First-principles data

L12 Pt3Cr, Ru dopant on a Pt site (Ru(Pt)), 1 out of 24 by PBEsol (remark: doubtful) → lattice parameter along the a axis 3.856 Å, mean dopant–neighbour distance over the 12 closest atoms 2.694 Å, ΔV_atom/V_atom -0.461 %
orthorhombic Cu5Pd5Y2 (space group Pmmm, No. 47), Ni dopant on a Pd site (Ni(Pd)) (next to 4 Cu, 5 Pd and 3 Y), 1 out of 10 by r2SCAN → lattice parameter along the a axis 4.284 Å, cell parameter along the b axis 4.983 Å, c-axis length 8.896 Å, mean dopant–neighbour distance over the 12 closest atoms 2.735 Å, ΔV_atom/V_atom -1.366 %
trigonal ZnMn8Ti2Hf (space group P3m1, No. 156), W dopant on a Mn site (W(Mn)) (next to 3 Hf, 6 Mn and 3 Ti), 4.17% W substitution by r2SCAN → lattice parameter along the a axis 4.752 Å, c-axis length 7.810 Å, mean dopant–neighbour distance over the 12 closest atoms 2.675 Å, ΔV_atom/V_atom 1.666 %
cubic PtFeSc2 (space group Fm-3m, No. 225) by PBEsol → lattice parameter along the a axis 6.326 Å
triclinic US2O9 (space group P-1, No. 2) by PBEsol → lattice parameter along the a axis 6.606 Å, cell parameter along the b axis 6.878 Å, c-axis length 8.108 Å; vs expt.: a = 6.478, b = 6.842, c = 8.001 Å (on the paper's own axes)
tetragonal Al3InP2As2 (space group P-4m2, No. 115) by r2SCAN → lattice parameter along the a axis 4.014 Å, c-axis length 11.37 Å
tetragonal Al4Pt4Sr3 (space group I-42m, No. 121) by r2SCAN → lattice parameter along the a axis 7.854 Å, c-axis length 7.854 Å
tetragonal AgPt2 (space group I4/mmm, No. 139), Au dopant on a Pt site (Au(Pt)), 1 out of 18 by r2SCAN → lattice parameter along the a axis 2.762 Å, c-axis length 12.54 Å, mean dopant–neighbour distance over the 12 closest atoms 2.829 Å, ΔV_atom/V_atom 0.481 %
tetragonal ZnBeGe2N4 (space group I-4, No. 82), Pb dopant on a Ge site (Pb(Ge)) (site 2 of 2), 1 out of 10 by r2SCAN → lattice parameter along the a axis 4.388 Å, c-axis length 8.717 Å, mean dopant–neighbour distance over the 4 closest atoms 2.144 Å, ΔV_atom/V_atom 2.514 %
Sn3TeSe3 (space group P21/m) by r2SCAN → lattice parameter along the a axis 8.954 Å, cell parameter along the b axis 4.059 Å, c-axis length 11.68 Å
stannite HgCu2GeS4 by r2SCAN → lattice parameter along the a axis 5.509 Å, c-axis length 10.49 Å, ρ_calc 5.512 g/cm3, mean nearest-neighbour (NN) spacing 2.304 Å, mean interatomic distance between sulfur and its 4 nearest neighbouring atoms 2.356 Å; vs expt.: a = 5.49 Å, density 5.53 g/cm³ (stannite, 300 K, X-ray)
tetragonal ZrS (zirconium monosulfide) (space group P4/nmm, No. 129), O dopant on a S site (O(S)), 1 out of 16 by r2SCAN → lattice parameter along the a axis 3.572 Å, c-axis length 5.557 Å, mean dopant–neighbour distance over the 6 closest atoms 2.517 Å, ΔV_atom/V_atom -1.487 %
AlB2-type NbB2 (space group P6/mmm), Y substituting for Nb, 1 in 8 by r2SCAN → lattice parameter along the a axis 3.118 Å, c-axis length 3.387 Å, mean dopant–neighbour distance over the 12 closest atoms 2.511 Å, ΔV_atom/V_atom 2.950 %
tetragonal AlMoW2 (space group P42/mmc, No. 131) by r2SCAN → lattice parameter along the a axis 4.987 Å, c-axis length 4.918 Å
cubic PdPtFe4 (space group F-43m, No. 216), Au dopant on a Fe site (Au(Fe)), 1 out of 16 by PBEsol → lattice parameter along the a axis 6.725 Å, mean dopant–neighbour distance over the 6 closest atoms 2.471 Å, ΔV_atom/V_atom 3.204 %
monoclinic HgCdO2 (space group C2/m, No. 12) by r2SCAN → lattice parameter along the a axis 6.065 Å, cell parameter along the b axis 3.501 Å, c-axis length 6.583 Å, ρ_calc 8.605 g/cm3, mean nearest-neighbour (NN) spacing 2.075 Å, mean interatomic distance between mercury and its 2 nearest neighbouring atoms 1.993 Å
tetragonal Ga5Co4Rh (space group P4/mmm, No. 123) by PBEsol → lattice parameter along the a axis 2.885 Å, c-axis length 14.25 Å, ρ_calc 9.621 g/cm3, mean nearest-neighbour (NN) spacing 2.475 Å, minimum atomic pair distance r_min 2.459 Å
GaSF, I substituting for S in a sheet, 1 in 12 by r2SCAN → lattice parameter along the a axis 3.707 Å, separation of the outermost nuclei along the surface normal 3.298 Å, mean dopant–neighbour distance over the 3 closest atoms 2.800 Å, relative change in area per atom 4.270 %
triclinic V2NiS4 (space group P-1, No. 2), Cd dopant on a vanadium site (Cd(V)), 1 out of 10 by r2SCAN → lattice parameter along the a axis 3.289 Å, cell parameter along the b axis 5.928 Å, c-axis length 6.316 Å, mean dopant–neighbour distance over the 6 closest atoms 2.561 Å, ΔV_atom/V_atom 3.439 %
Ta3W4Mo (space group P4/mmm), Bi substituting for Ta (site 2 of 2), 1 in 12 by r2SCAN → lattice parameter along the a axis 3.214 Å, c-axis length 12.94 Å, mean dopant–neighbour distance over the 8 closest atoms 2.866 Å, ΔV_atom/V_atom 1.160 %
Ga2S2Te (space group I41md), Se substituting for Te, 1 in 6 by r2SCAN → lattice parameter along the a axis 7.099 Å, c-axis length 10.27 Å, mean dopant–neighbour distance over the 2 closest atoms 2.372 Å, ΔV_atom/V_atom -0.754 %
trigonal ScYSe2 (space group P-3m1, No. 164) by r2SCAN → lattice parameter along the a axis 3.878 Å, c-axis length 6.908 Å, ρ_calc 5.386 g/cm3, mean nearest-neighbour (NN) spacing 2.795 Å, minimum atomic pair distance r_min 2.762 Å
trigonal La2Mg6Si3 (space group P31m, No. 157) by r2SCAN → lattice parameter along the a axis 8.215 Å, c-axis length 4.351 Å
trigonal Pt5S3Se5Te2 (space group P3m1, No. 156), Bi dopant on a Se site (Bi(Se)) (site 5 of 5), 5% Bi substitution by r2SCAN+D3(BJ) → lattice parameter along the a axis 3.732 Å, c-axis length 26.30 Å, mean dopant–neighbour distance over the 3 closest atoms 2.736 Å, ΔV_atom/V_atom 0.088 %
orthorhombic PdLaMg2 (space group Cmcm, No. 63), Cd dopant on a Mg site (Cd(Mg)), 1 out of 12 by r2SCAN → lattice parameter along the a axis 4.339 Å, cell parameter along the b axis 10.46 Å, c-axis length 8.358 Å, mean dopant–neighbour distance over the 12 closest atoms 3.225 Å, ΔV_atom/V_atom -0.270 %
rhombohedral VCu3S3Se (space group R3m, No. 160), Br dopant on a S site (Br(S)), 1 out of 12 by r2SCAN → lattice parameter along the a axis 7.771 Å, c-axis length 9.316 Å, mean dopant–neighbour distance over the 4 closest atoms 2.621 Å, ΔV_atom/V_atom 2.234 %
tetragonal Mg2BaP2 (space group I4/mmm, No. 139) by r2SCAN → lattice parameter along the a axis 4.238 Å, c-axis length 13.44 Å
TaNbMoMn (space group F-43m) by r2SCAN → lattice parameter along the a axis 6.279 Å
hexagonal Mo3WSe8 (space group P-6m2, No. 187) by r2SCAN+D3(BJ) → lattice parameter along the a axis 3.300 Å, c-axis length 26.06 Å
orthorhombic Sn5Ge9 (space group Imm2, No. 44), As dopant on a Ge site (As(Ge)) (site 7 of 9), 1 out of 18 by r2SCAN → lattice parameter along the a axis 4.257 Å, cell parameter along the b axis 4.263 Å, c-axis length 42.20 Å, mean dopant–neighbour distance over the 4 closest atoms 2.692 Å, ΔV_atom/V_atom 0.979 %
tetragonal Mo5NbTa2 (space group I4/mmm, No. 139), Ti dopant on a Nb site (Ti(Nb)), 1 out of 4 by r2SCAN → lattice parameter along the a axis 4.520 Å, c-axis length 12.78 Å, mean dopant–neighbour distance over the 8 closest atoms 2.751 Å, ΔV_atom/V_atom -0.386 %
wolframite-type nickel(II) molybdate by PBEsol (remark: not the ground state) → lattice parameter along the a axis 4.507 Å, cell parameter along the b axis 5.611 Å, c-axis length 4.853 Å, ρ_calc 5.917 g/cm3, mean nearest-neighbour (NN) spacing 1.866 Å, lattice parameter β (conventional cell) 90.70 deg